Simulation summary

- tetragonal Ba₂ZrSnO₆ (P4/mmm), (100) plane strained biaxially by -1.5%: WC volume per atom 14.1 Å³ per atom
- Mg2TiSiO6 (R3): PBEsol volume per atom 9.5 Å³ per atom
- rhombohedral Sr₃EuSi₈ (R32): r2SCAN volume per atom 23.0 Å³ per atom
- Fe2TiO5 (Cmc21), +1.5% uniaxial strain along [100]: rigid-ion Morse (force field) volume per atom 11.1 Å³ per atom; vs measured: unstrained Fe2TiO5 (C2/c): volume 10.43 Å³/atom (diffraction)
- orthorhombic In₃GaPSb₃ (Pmm2): PBEsol+D3 volume per atom 30.6 Å³ per atom
- rhombohedral ScBi₂RuO₆ (R3): PET-OMat-S (machine-learned potential) volume per atom 13.4 Å³ per atom
- InAl2B3N6 (P-6m2): r²SCAN+D3(BJ) volume per atom 13.3 Å³ per atom
- KLaHf2O6 (Fm-3m): PBE volume per atom 14.1 Å³ per atom
- monoclinic Ir₂PtNiSi₄ (Pm), (100) plane strained biaxially by +2.4%: SevenNet-0 (machine-learned potential) volume per atom 14.4 Å³ per atom
- monoclinic MgZn₂O₃ (Cm): rigid-ion Morse (force field) volume per atom 11.8 Å³ per atom
- trigonal Mg₂STe (P3m1): SevenNet-0 (machine-learned potential) volume per atom 28.4 Å³ per atom
- orthorhombic ZrTi₃O₈ (C222), (100) plane strained biaxially by -2.4%: PBEsol volume per atom 11.8 Å³ per atom
- trigonal CrTiHfN₃ (P3m1): PBE volume per atom 10.0 Å³ per atom
- 2H-cadmium iodide (P-3m1): r²SCAN+rVV10 volume per atom 35.9 Å³ per atom; vs measured: CdI2 (P3m1): volume 35.47 Å³/atom (diffraction)
- In3GaAl2N6 (Cm): PBEsol volume per atom 13.0 Å³ per atom
- zinc oxide: PBE+D3(BJ) volume per atom 12.1 Å³ per atom; vs measured: volume 11.90 Å³/atom (298 K, diffraction)
- monoclinic CoPdNi₂Si₈ (Cm), (010) plane strained biaxially by +0.8%: PBEsol volume per atom 13.6 Å³ per atom
- W3ReS8 (Pmm2), +1.2% uniaxial strain along [001]: PBE+D3(BJ) volume per atom 17.5 Å³ per atom
- trigonal lutetium fluoride (P-3m1), under an applied pressure of 4 GPa: PBEsol (remark: doubtful) volume per atom 12.7 Å³ per atom
- trigonal NbSi₂C₃ (P3m1): r2SCAN volume per atom 11.7 Å³ per atom
- ZrNb7N8 (C2/m), -1% biaxial strain in the (010) plane: PBE volume per atom 10.8 Å³ per atom
- trigonal Ni₅CuSn₆ (P-3m1): PBEsol volume per atom 17.0 Å³ per atom
- ZnSnN2 (R3m): RPBE volume per atom 14.5 Å³ per atom
- monoclinic Lu₃InN₄ (C2/c): PBEsol volume per atom 13.0 Å³ per atom
- In3GaTe2Se2 (P3m1), +3% biaxial strain in the (0001) plane: PET-OMAD-S+D3(BJ) (machine-learned potential) volume per atom 29.9 Å³ per atom
- clinopyroxene-type lithium metavanadate: PET-MAD-S 1.6 (machine-learned potential) volume per atom 11.6 Å³ per atom
- tetragonal magnesium acetylide (I4/mmm): LDA volume per atom 11.5 Å³ per atom
- Ag3AsSe3 (R3c): SevenNet-l3i5+D3(BJ) (machine-learned potential) volume per atom 21.9 Å³ per atom; vs measured: volume 23.06 Å³/atom (diffraction)
- MgZn3O4 (Cm), at 2.5 GPa: LDA volume per atom 11.3 Å³ per atom
- rhombohedral CaY₂FeO₆ (R-3): PBEsol volume per atom 12.1 Å³ per atom
- GeSiCSn (P3m1), -1.6% uniaxial strain along [11-20]: PBE volume per atom 18.8 Å³ per atom
- cubic SrRuO3 (Pm-3m): MACE-MPA-0 (machine-learned potential) volume per atom 12.6 Å³ per atom; vs measured: SrRuO3 (Pnma): volume 12.08 Å³/atom (diffraction)